Computed values

## MnAu3 (space group I4/mmm, tetragonal)
PET-OMat-S (machine-learned potential) results
V/N: 17 Å3/atom

## Na3SmBr6(11-20) surface (space group R-3, rhombohedral), 3.7 Å film
MS-B86bl results
magnetic moment: 0.5 μB/atom

## TaH2 (space group Fm-3m, cubic)
hybrid DFT (HSE06) results
calculated band gap: 0.0 eV

## Tl2PbZrS4 (space group C2/c, monoclinic)
DFT (r2SCAN) results
cell parameter a: 15.56 Å
lattice constant b: 8.272 Å
unit-cell edge length c: 6.829 Å
experimental value: a = 15.455, b = 8.214, c = 6.751 Å (on the paper's own axes)